{"formula": "CuAs", "sg": "P63/mmc, No. 194", "xc": "a learned potential, on a structure that the potential relaxed and DFT didn't", "MLIP-relaxed volume (no DFT relaxation) [Å^3/atom]": 15.75, "MLFF formation energy E_form of the MLFF-optimised structure without DFT re-optimisation [eV atom⁻¹]": 0.068, "ML-potential decomposition energy (negative if stable, structure relaxed by the potential and not by DFT) [meV/atom]": 84}
{"formula": "Lu3Y2Ge3", "sg": "P63/mcm, No. 193", "xc": "a learned potential, on a structure that the potential relaxed and DFT didn't", "MLIP-relaxed volume (no DFT relaxation) [Å^3/atom]": 23.55, "MLFF formation energy E_form of the MLFF-optimised structure without DFT re-optimisation [eV atom⁻¹]": -0.870, "ML-potential decomposition energy (negative if stable, structure relaxed by the potential and not by DFT) [meV/atom]": 17}
{"formula": "KTi2CO2", "sg": "P-3m1, No. 164", "xc": "a learned potential, on a structure that the potential relaxed and DFT didn't", "MLIP-relaxed volume (no DFT relaxation) [Å^3/atom]": 11.40, "MLFF formation energy E_form of the MLFF-optimised structure without DFT re-optimisation [eV atom⁻¹]": -2.072, "ML-potential decomposition energy (negative if stable, structure relaxed by the potential and not by DFT) [meV/atom]": 48}
{"formula": "Nd3Ti2N5Cl2", "sg": "I4/mmm", "xc": "a learned potential, on a structure that the potential relaxed and DFT didn't", "MLIP-relaxed volume (no DFT relaxation) [Å^3/atom]": 15.06, "MLFF formation energy E_form of the MLFF-optimised structure without DFT re-optimisation [eV atom⁻¹]": -1.883, "ML-potential decomposition energy (negative if stable, structure relaxed by the potential and not by DFT) [meV/atom]": -33}
{"formula": "Li3IrAl3", "sg": "R3m, No. 160", "xc": "a learned potential, on a structure that the potential relaxed and DFT didn't", "MLIP-relaxed volume (no DFT relaxation) [Å^3/atom]": 14.23, "MLFF formation energy E_form of the MLFF-optimised structure without DFT re-optimisation [eV atom⁻¹]": -0.447, "ML-potential decomposition energy (negative if stable, structure relaxed by the potential and not by DFT) [meV/atom]": 55}
{"formula": "Ni3Be3Si4", "sg": "Im-3m, No. 229", "xc": "a learned potential, on a structure that the potential relaxed and DFT didn't", "MLIP-relaxed volume (no DFT relaxation) [Å^3/atom]": 11.79, "MLFF formation energy E_form of the MLFF-optimised structure without DFT re-optimisation [eV atom⁻¹]": -0.137, "ML-potential decomposition energy (negative if stable, structure relaxed by the potential and not by DFT) [meV/atom]": 206}
{"formula": "RbHf2B3O9", "sg": "R-3c, No. 167", "xc": "a learned potential, on a structure that the potential relaxed and DFT didn't", "MLIP-relaxed volume (no DFT relaxation) [Å^3/atom]": 13.31, "MLFF formation energy E_form of the MLFF-optimised structure without DFT re-optimisation [eV atom⁻¹]": -3.096, "ML-potential decomposition energy (negative if stable, structure relaxed by the potential and not by DFT) [meV/atom]": 92}
{"formula": "Pb3Bi2O3", "sg": "P21/m", "xc": "a learned potential, on a structure that the potential relaxed and DFT didn't", "MLIP-relaxed volume (no DFT relaxation) [Å^3/atom]": 25.79, "MLFF formation energy E_form of the MLFF-optimised structure without DFT re-optimisation [eV atom⁻¹]": -0.767, "ML-potential decomposition energy (negative if stable, structure relaxed by the potential and not by DFT) [meV/atom]": 81}
{"formula": "Pb4Ga3Al3O13", "sg": "P-43n", "xc": "a learned potential, on a structure that the potential relaxed and DFT didn't", "MLIP-relaxed volume (no DFT relaxation) [Å^3/atom]": 16.60, "MLFF formation energy E_form of the MLFF-optimised structure without DFT re-optimisation [eV atom⁻¹]": -2.177, "ML-potential decomposition energy (negative if stable, structure relaxed by the potential and not by DFT) [meV/atom]": 99}
{"formula": "LaRuC2", "sg": "Amm2, No. 38", "xc": "a learned potential, on a structure that the potential relaxed and DFT didn't", "MLIP-relaxed volume (no DFT relaxation) [Å^3/atom]": 14.95, "MLFF formation energy E_form of the MLFF-optimised structure without DFT re-optimisation [eV atom⁻¹]": -0.187, "ML-potential decomposition energy (negative if stable, structure relaxed by the potential and not by DFT) [meV/atom]": 56}
{"formula": "CuZnSn3P5", "sg": "C2, No. 5", "xc": "a learned potential, on a structure that the potential relaxed and DFT didn't", "MLIP-relaxed volume (no DFT relaxation) [Å^3/atom]": 22.33, "MLFF formation energy E_form of the MLFF-optimised structure without DFT re-optimisation [eV atom⁻¹]": -0.158, "ML-potential decomposition energy (negative if stable, structure relaxed by the potential and not by DFT) [meV/atom]": 8}
{"formula": "Ag3O", "sg": "R-3c, No. 167", "measured": "Ag3O (P-31m): volume = 15.16 Å³/atom (diffraction)", "xc": "a learned potential, on a structure that the potential relaxed and DFT didn't", "MLIP-relaxed volume (no DFT relaxation) [Å^3/atom]": 15.39, "MLFF formation energy E_form of the MLFF-optimised structure without DFT re-optimisation [eV atom⁻¹]": 0.086, "ML-potential decomposition energy (negative if stable, structure relaxed by the potential and not by DFT) [meV/atom]": 157}